DFT results

Task: estimate the PET-MAD-S 1.6 (machine-learned potential) result for the (11-20) Si2CGe surface (P3m1, no. 156) (8.7 Å film).
Answer: surface energy 0.4 J/m^2

Task: estimate the PBEsol result for InGa2Sb3 (I-4m2, no. 119).
Answer: polycrystalline shear modulus in the Voigt-Reuss-Hill approximation 25.37 GPa, polycrystalline Young's modulus (Hill) 64.69 GPa, C11 85.39 GPa, C12 22.14 GPa, C13 36.22 GPa and C33 71.74 GPa

Experimentally, Rb2SbCl6 (Fm-3m) has a volume of 28.96 Å³/atom (293 K, diffraction).
Task: estimate the r²SCAN+rVV10 result for Rb2SbCl6 (Fm-3m).
Answer: cell volume per atom 28 Å³ per atom

Q: What does PBE give for rock-salt YSb (Fm-3m) (remark: doubtful)?
A: The density of electronic states g(E) within roughly 0.4 eV on either side of the Fermi level is 0.157 states/eV per atom.

Q: What does r2SCAN give for neutral V(Ni) (site 4 of 4) in Fe2CoNi5 (Pmmm, no. 47) (32-atom cell, from the pure elements) (remark: doubtful: it includes the strain energy of another functional's geometry)?
A: The formation energy E_f is 2.1 eV.

Task: estimate the r2SCAN result for the (001) WPt surface (Pmma, no. 51) (15.0 Å film) (remark: doubtful: it includes the strain energy of another functional's geometry).
Answer: surface energy 2.4 J/m^2

Task: estimate the PBE+D3(BJ) result for neutral V(W) (site 1 of 2) in W3MoSe8 (P-6m2, no. 187) (36-atom cell) (remark: doubtful).
Answer: total spin magnetic moment of the cell 0.440 μB and highest spin moment of any atom 0.041 μB

Task: estimate the PBEsol result for the (110) TaNb3 surface (Fm-3m, no. 225) (7.0 Å film).
Answer: density of electronic states g(E) within roughly 0.2 eV on either side of the Fermi level 1.403 states/eV per atom

Task: estimate the PBE+D3(BJ) result for Mg2Cd2Se3S (Cm, no. 8) (remark: doubtful: it includes the strain energy of another functional's geometry).
Answer: E_mix (ref. MgCdS2 and MgCdSe2, both P3m1) 9.413 meV atom⁻¹

Task: estimate the LDA result for the (111) fluorite-type nickel disilicide surface (9.3 Å film) (remark: doubtful: it includes the strain energy of another functional's geometry).
Answer: surface energy 1.3 J/m^2

Q: What does r2SCAN give for a 2D sheet of ScSbSeTe2 (remark: doubtful)?
A: The ionization potential (IP) is 4.3 eV.

Q: What does PBE give for the (010) BaSr surface (Cmmm, no. 65) (16.8 Å film)?
A: The theoretical VBM–CBM gap is 0.0 eV.